Computed values

compound, symmetry, case, experiment, method, remark, result
monoclinic Ba3Sr2CaPd3Ag3, C2, -1% equibiaxial strain in (100), -, r²SCAN, -, longest distance from Ca to its first shell of neighbours 3.480 Å; strain normal to the (100) plane 0.737 %
cubic CS2, Pa-3, -1.6% equibiaxial strain in (001), unstrained CS2 (Cmce): density 1.554 g/cm³, HSE06+D3, -, density 1.397 g/cm³; mean distance to the nearest neighbour 1.543 Å; shortest distance from S to its first shell of neighbours 1.543 Å; longest distance from S to its first shell of neighbours 1.543 Å; strain normal to the (001) plane 1.557 %
tetragonal UCu2Si2, I4/mmm, -, "ordered moment 2 μB (for U, neutron powder diffraction)", GGA-PBEsol, -, density of states within about 0.4 eV of the Fermi level 1.297 states/eV per atom; largest spin moment on one atom 1.929 μB
cubic Co8Mn3AlGa4, Pm-3m, -, -, GGA-PBEsol, -, net moment 0.8 μB per atom
Ba4Ta2O9, P63/m, +2.4% uniaxial strain along [1-100], unstrained Ba4Ta2O9 (P63/m): volume 17.83 Å³/atom (diffraction), GGA-PBEsol, -, volume 17 Å³ per atom
orthorhombic Sr4Sn3Si, Pmm2, +3% [001] uniaxial strain, -, r²SCAN, -, volume 34 Å³ per atom
Ga2AlB2Sb5, R3m, -, -, MGGAC, doubtful: the gap is so narrow that the bands may be crossed or inverted, calculated smallest direct gap 0.040 eV
monoclinic Mg2Cd2Se3Te, C2, -, -, GGA-PBEsol, -, transverse speed of sound in a polycrystal 1.763 km/s; elastic Debye temperature 193.1 K
rhombohedral FeCu2Al4, R3m, "R3m ordering, 75% unlike pairs", -, GGA-PBEsol, -, energy of formation -0.3 eV per atom
rhombohedral Fe3Zn, R-3m, -, -, optPBE-vdW, -, calculated band gap 0.0 eV
trigonal SrZn2Sb2, P-3m1, "+2.4% uniaxial deformation along [1-100], cell otherwise fixed", -, r²SCAN, -, mean distance to the nearest neighbour 2.851 Å; shortest distance from Zn to its first shell of neighbours 2.722 Å; longest distance from Zn to its first shell of neighbours 2.798 Å
tetragonal Np2Se5, P42/nmc, -, -, PET-OMat-S (machine-learned potential), -, energy of formation -1.0 eV per atom
ZrAuSn, P63mc, -, -, SCAN+rVV10, doubtful: it includes the strain energy of another functional's geometry, energy of formation -0.7 eV per atom
tetragonal Sn4HgSe5, I4/mmm, cell parameters taken from Pb4HgSe5, -, r²SCAN, -, mean distance to the nearest neighbour 2.978 Å; mean distance from the Sn site to its 6 nearest neighbours 3.055 Å
monoclinic TaMnSe5, P21/m, -0.75% [010] uniaxial strain, -, HSE06, not the ground state, density of states within about 0.4 eV of the Fermi level 0.172 states/eV per atom; spin polarisation near the Fermi level 61.13 %; largest spin moment on one atom 4.056 μB
monoclinic Sn4Se3SC4N4F4, Pm, -0.75% equibiaxial strain in (001), -, evGW0@r2SCAN, -, calculated smallest direct gap 4.603 eV
MgLu2B6, P6/mmm, P6/mmm order with 33% unlike pairs, -, GGA-PBEsol, -, density of states within about 0.4 eV of the Fermi level 0.219 states/eV per atom; energy relative to the P6/mmm order with 67% unlike pairs 8.243 meV/atom
defect chalcopyrite MnGa2Se4, -, -0.5% [001] uniaxial strain, unstrained MnGa2Se4 (I-4): volume 24.76 Å³/atom (diffraction), TPSS, -, volume 25 Å³ per atom
cubic Ca8Co, Fm-3m, -, -, HSE06, -, volume 39 Å³ per atom
tetragonal Co7Rh, I4/mmm, -, -, r²SCAN, -, volume 11 Å³ per atom
antiperovskite Co3CuN, -, -, -, PET-OMat-S (machine-learned potential), -, volume 10 Å³ per atom
monoclinic Hg6S2SeTe3, C2/m, -, -, GGA-PBEsol, -, volume 24 Å³ per atom
trigonal AcFeO6Br, P312, -, -, PBEsol+SOC, -, "density of states within about 0.2 eV of the Fermi level 0.487 states/eV per atom; largest spin moment on one atom 1.623 μB; largest orbital moment on one atom, in size 0.035 μB"
GeSn4S2Te3, I4/mmm, -, -, PET-OMat-S (machine-learned potential), -, energy of formation -0.2 eV per atom